{"formula": "AlBBiPd₆", "sg": "P6̄, #174", "case": "ε_[0001] = -1.2%, uniaxial", "xc": "PET-OMat-S (machine-learned potential)", "volume per atom [Å^3/atom]": 15.3}
{"formula": "Pd", "sg": "Fm3̄m, #225", "xc": "r2SCAN+rVV10", "density of states within about 0.2 eV of the Fermi energy [states/eV per atom]": 2.037, "mean Fermi speed [10⁵ m/s]": 2.972}
{"formula": "orthorhombic tridymite (SiO2)", "sg": "C2221", "case": "+2% uniaxial strain along [010]", "xc": "LDA", "energy difference ΔE with respect to the unstrained lattice [meV per atom]": 1.309, "stress along the uniaxial loading direction (positive for tension) [GPa]": 1.641}
{"formula": "FeV", "sg": "Pm3̄m, #221", "xc": "r²SCAN", "remark": "doubtful", "volume per atom [Å^3/atom]": 12.6, "measured": "volume 12.32 Å³/atom (diffraction)"}
{"formula": "Al₃AsP₂", "sg": "Imm2, #44", "xc": "r²SCAN", "enthalpy of formation [eV/atom]": -0.71}
{"formula": "Cr2TeO6", "sg": "P42/mnm", "xc": "MACE-MPA-0 (machine-learned potential)", "remark": "not the ground state", "volume per atom [Å^3/atom]": 10.8, "measured": "volume 10.35 Å³/atom (diffraction)"}
{"formula": "Fe₂Mn", "sg": "Cmmm, #65", "case": "ε_biax = +1.5% in the (001) plane", "xc": "revPBE", "density of states within about 0.2 eV of the Fermi energy [states/eV per atom]": 1.088, "spin polarization near the Fermi level [%]": 53.80, "maximum site-projected spin moment [μB]": 2.368}
{"formula": "GdZn3As3", "sg": "Pnma", "xc": "PBE+U", "enthalpy of formation [eV/atom]": -0.49}
{"formula": "GdLuTe₂", "sg": "R3̄m, #166", "xc": "PET-OMat-S (machine-learned potential)", "softest optical mode frequency at q = 0 (negative if unstable) [cm-1]": 67.80}
{"formula": "ordered In₀.₅Al₀.₅P₀.₅Sb₀.₅", "sg": "Pmm2, #25", "case": "fixed InGaPSb cell", "xc": "PBE", "Debye characteristic temperature from elastic data [K]": 280.6}
{"formula": "TaPtAl2", "sg": "I4/mmm", "xc": "PET-OMat-S (machine-learned potential)", "remark": "without LO-TO splitting", "highest phonon wavenumber at q = 0 (without LO–TO splitting) [cm-1]": 315}
{"formula": "ordered BiAsSe₁.₅Te₁.₅", "sg": "Cm, #8", "xc": "PET-OMat-S+D3(BJ) (machine-learned potential)", "volume per atom [Å^3/atom]": 28.3}
{"formula": "C₂NbZr", "sg": "P4/mmm, #123", "xc": "PBEsol", "volume per atom [Å^3/atom]": 11.8}
{"formula": "MoTaTi", "sg": "Imma, #74", "xc": "PBEsol", "lattice constant a [Å]": 5.074, "unit cell dimension b [Å]": 5.320, "c [Å]": 7.316, "density [g/cm^3]": 10.92, "mean nearest-neighbour (NN) spacing [Å]": 2.713, "shortest center-to-vertex distance in the Ti coordination polyhedron [Å]": 2.593}
{"formula": "LiMnO2", "sg": "Fddd", "xc": "PBE+U", "maximum site-projected spin moment [μB]": 3.810, "measured": "LiMnO2 (Pmmn): ordered moment 3.69 μB (for Mn, 11 K, neutron powder diffraction)"}
{"formula": "ordered Sn₀.₅Ge₀.₅Se₀.₅Te₀.₅", "sg": "Pm, #6", "xc": "r2SCAN+rVV10", "calculated energy band gap [eV]": 0.72}
{"formula": "CdS₃Sn", "sg": "R3m, #160", "case": "ε_[11̄00] = +1.5%, uniaxial", "xc": "PBE+D3(BJ)", "lattice constant a [Å]": 3.881, "c [Å]": 25.18, "density [g/cm^3]": 5.018, "mean nearest-neighbour (NN) spacing [Å]": 2.562, "shortest center-to-vertex distance in the S coordination polyhedron [Å]": 2.455, "longest S–neighbour distance in the first coordination sphere [Å]": 3.216}
{"formula": "O₂Sn", "sg": "P6₄22, #181", "xc": "rigid-ion Morse (force field)", "volume per atom [Å^3/atom]": 24.0, "measured": "O2Sn (P42/mnm): volume 11.91 Å³/atom (diffraction)"}
{"formula": "ZrReS2Te2", "sg": "P-6m2", "case": "at 1 GPa", "xc": "LDA (VWN)", "density of states within about 0.2 eV of the Fermi energy [states/eV per atom]": 0.943}
{"formula": "Pb2TeSe", "sg": "Pmc21", "xc": "r²SCAN", "remark": "doubtful: it includes the strain energy of another functional's geometry", "enthalpy of formation [eV/atom]": -0.55}
{"formula": "H4GaNF4", "sg": "I4/mcm", "xc": "PET-MAD-S 1.6+D3(BJ) (machine-learned potential)", "enthalpy of formation [eV/atom]": -1.75}
{"formula": "CHf₂N", "sg": "P4/mmm, #123", "case": "ε_biax = +2% in the (100) plane", "xc": "PBE", "density of states within about 0.2 eV of the Fermi energy [states/eV per atom]": 0.232, "mean Fermi speed [10⁵ m/s]": 8.726, "mean in-plane stress (negative in compression) [GPa]": 10.55}
{"formula": "Al₂N₃Y", "sg": "Cmcm, #63", "xc": "HSE06", "calculated energy band gap [eV]": 2.87}
{"formula": "ordered Cd₀.₂₅Zn₀.₇₅S₀.₇₅Se₀.₂₅", "sg": "P3m1, #156", "xc": "optB88-vdW", "enthalpy of formation [eV/atom]": -0.85}